1. NbTa$_2$ (No. 139): PBEsol lowest optical phonon frequency at Γ (imaginary shown as negative) 137.4 1/cm, ρ$_{ab}$ (phonon-limited, 300 K) 14.43 μΩ cm, ρ$_c$ (phonon-limited, 300 K) 17.51 μΩ cm, electron-phonon coupling constant λ 0.981, conduction-electron mean free path at 300 K 3.289 nm
2. AlCdSbSe (No. 160): LDA formation energy -0.38 eV/atom
3. AsSb$_2$Sc$_4$Te (No. 65): PBEsol θ$_D$ from the mean sound velocity 327.4 K
4. Pb$_4$SSnTe$_4$ (No. 166): B3PW91 calculated E$_g$ (direct) 1.096 eV
5. Nb$_4$W (No. 87): LDA+SOC density of states within about 0.2 eV of the Fermi energy 1.120 states/eV per atom
6. CuSnPTe (R3m): r2SCAN (remark: without LO-TO splitting) highest optical phonon frequency at Γ 332 1/cm
7. BiInO$_2$Sc (No. 107), (001) in-plane biaxial strain of +2.4%, no out-of-plane cell relaxation: MACE-MPA-0 (machine-learned potential) ΔE vs. the undeformed cell 11.07 meV per atom, average in-plane stress (σ$_{xx}$ + σ$_{yy}$)/2 (tensile > 0) 3.701 GPa
8. NaSr2AgCl6 (R3): DD-r2SCANH calculated E$_g$ 7.06 eV
9. BrCa$_2$ClH$_2$O$_2$ (No. 156): HSE06 formation energy -2.17 eV/atom
10. ordered Mg$_{0.25}$Cd$_{0.75}$Se$_{0.25}$Te$_{0.25}$S$_{0.5}$ (No. 38): r2SCAN average volume per atom 27.9 Å3/atom
11. Cd$_4$S$_3$Se$_3$Zn$_2$ (No. 156): PBEsol electron band mass 0.09 mₑ
12. NbNi$_2$Si$_3$ (No. 8): HSE06 density of states within about 0.4 eV of the Fermi energy 0.296 states/eV per atom
13. Rb2KTeH (P4/mmm), +2% uniaxial strain along [100]: SG4 ΔE vs. the undeformed cell 1.181 meV per atom, uniaxial stress σ (positive in tension) 0.596 GPa
14. AlSc$_4$Zn$_3$ (No. 166): BLYP density of states within about 0.2 eV of the Fermi energy 0.862 states/eV per atom
15. AgAu$_5$ (No. 123): r2SCAN bulk resistivity at room temperature 3.2 μΩ cm
16. Hg$_2$Se$_3$Zn (No. 156): LDA (remark: without LO-TO splitting) highest optical phonon frequency at Γ 230 1/cm
17. Se$_2$Te (No. 5): r2SCAN+D3(BJ) calculated E$_g$ 0.82 eV
18. Ca$_2$NiRh (No. 71): r2SCAN (remark: doubtful: the k-mesh, or the interpolation on it, may be too coarse) unit cell dimension a 4.792 angstrom, lattice parameter b 4.783 angstrom, lattice constant c 6.810 angstrom
19. InAl3AsSb3 (P3m1): PBEsol (remark: without LO-TO splitting) highest optical phonon frequency at Γ 344 1/cm
20. Nb2PtAu (P4/mmm): HSE06 lowest optical phonon frequency at Γ (imaginary shown as negative) 55.16 1/cm
21. AgFeS$_2$ (No. 82): HISS magnetization M 0.00 μB/atom
22. F$_6$In$_2$Zr (No. 12), uniaxial strain ε = -2% along [100]: PBEsol (remark: without LO-TO splitting) highest optical phonon frequency at Γ 569 1/cm
23. PtIr (Pmmn): r2SCAN average volume per atom 14.8 Å3/atom
24. YInO3 (Pnma), +1.6% biaxial strain in the (010) plane, other dimensions held: PBEsol calculated E$_g$ 2.57 eV; vs experiment: unstrained YInO3 (P63cm): band gap = 3.8 eV (powder, diffuse reflectance edge)
25. AuPt$_2$Y$_2$ (No. 71): r2SCAN average volume per atom 21.3 Å3/atom
26. ZnTe (F-43m): AFQMC average volume per atom 28.2 Å3/atom; vs experiment: volume = 28.22 Å³/atom (diffraction)
27. Co$_4$GeMn$_3$ (No. 139), -0.8% equibiaxial strain in (100): r2SCAN density of states within about 0.2 eV of the Fermi energy 0.567 states/eV per atom, degree of spin polarisation around E$_F$ 86.64 %, largest local magnetic moment (spin contribution) 3.120 μB, ΔE vs. the undeformed cell 1.940 meV per atom, average in-plane stress (σ$_{xx}$ + σ$_{yy}$)/2 (tensile > 0) -3.570 GPa
28. CaClO$_2$Sb (No. 11): GW (G0W0@HSE06) calculated E$_g$ (direct) 5.884 eV
29. Mg$_4$RbSb$_3$ (No. 123), under 8 GPa: LC-ωPBE+SOC (remark: without LO-TO splitting) highest optical phonon frequency at Γ 332 1/cm
30. ordered Sn$_{0.3}$Ge$_{0.1}$Si$_{0.6}$ (No. 160), [0001], [11$\bar{2}$0] shear strain component = +2.25%: r2SCAN average nearest-neighbour interatomic distance 2.449 angstrom, shortest Ge nearest-neighbour distance 2.382 angstrom, maximum first-shell Ge–neighbour separation r$_{max}$ 2.576 angstrom
31. LaGe2NbO8 (I-4m2): r2SCAN (remark: without LO-TO splitting) highest optical phonon frequency at Γ 885 1/cm
32. ordered Ga$_{0.4}$Al$_{0.6}$P (No. 119), constrained to the Ga$_2$Al$_3$As$_5$ lattice: PET-MAD-S 1.6 (machine-learned potential) (remark: without LO-TO splitting) highest optical phonon frequency at Γ 438 1/cm